First-principles data

formula	space group	theory	result	observed
α-Al2O3	R-3c	r²SCAN	computed Eg (direct) 7.14 eV	band gap 8.8 eV (α (sapphire))
Be2Ga5Si2BAs10	I-4, No. 82	r²SCAN	computed Eg (direct) 1.20 eV	-
NaCdZnAlS4	I-4, No. 82	r²SCAN	computed Eg (direct) 2.71 eV	-
Na5Mg6Zn4Al5S20	Cm	r²SCAN	computed Eg (direct) 1.62 eV	-
Ba2HfTiO6	Fm-3m	HSE	computed Eg (direct) 3.99 eV; computed E_gap with SO coupling 3.96 eV	BaHf0.5Ti0.5O3 (alloy, amorphous): optical gap 4.6 eV (film, spectroscopic ellipsometry)
Sr5Cd3Sb3F7	P3, No. 143	HSE	computed Eg (direct) 1.18 eV; computed E_gap with SO coupling 0.96 eV	-
NaCuS	P6_3/mmc, No. 194	HSE	computed Eg (direct) 1.52 eV	-
BeGeAs2	I-42d	HSE	computed Eg (direct) 1.71 eV	-
MgAl2Te4	Fd-3m	HSE	computed Eg (direct) 1.42 eV; computed E_gap with SO coupling 1.07 eV	-
GaAlTeO6	P42nm	HSE	computed Eg (direct) 3.69 eV	-
V2SiO4	Imma, No. 74	HSE	computed Eg (direct) 3.08 eV	-
AlTaO4	P2/c, No. 13	HSE	computed Eg (direct) 5.56 eV	-
calcium-ferrite-type CaCo2O4	-	HSE	computed Eg (direct) 3.55 eV	-
InAl3N4	Pmn2_1, No. 31	r2SCAN+rVV10	computed Eg (direct) 3.16 eV	-
SrGaGeN3	P21	HSE	computed Eg (direct) 3.70 eV; computed E_gap with SO coupling 3.68 eV	-
KInO2	R-3m, No. 166	HSE	computed Eg (direct) 3.95 eV	-
BaSr2Cu2Sc2O5S2	I4/mmm, No. 139	HSE	computed Eg (direct) 3.19 eV; computed E_gap with SO coupling 3.18 eV	BaSr2Cu2Sc2O5S2 (alloy, I4/mmm): band gap 3.21 eV (diffuse reflectance)
MgHg2ZnS4	Pmn2_1, No. 31	HSE	computed Eg (direct) 1.90 eV; computed E_gap with SO coupling 1.89 eV	-
CuBeAlSi2S7	P3_1, No. 144	HSE	computed Eg (direct) 2.73 eV	-
KBeAs	C2/m	HSE	computed Eg (direct) 2.26 eV; computed E_gap with SO coupling 2.21 eV	-
CaRh2O4	Pnma, No. 62	HSE	computed Eg (direct) 2.77 eV	-
zinc-blende ZnS	F-43m, No. 216	HSE	computed Eg (direct) 3.38 eV	band gap 3.8 eV (cubic, single crystal)
Hg4Al2GeTe5Br8	I-4, No. 82	HSE	computed Eg (direct) 1.05 eV; computed E_gap with SO coupling 0.97 eV	-
Sr2CdSiF2	P6_3/mmc, No. 194	r²SCAN	computed Eg (direct) 0.28 eV; computed E_gap with SO coupling 0.24 eV	-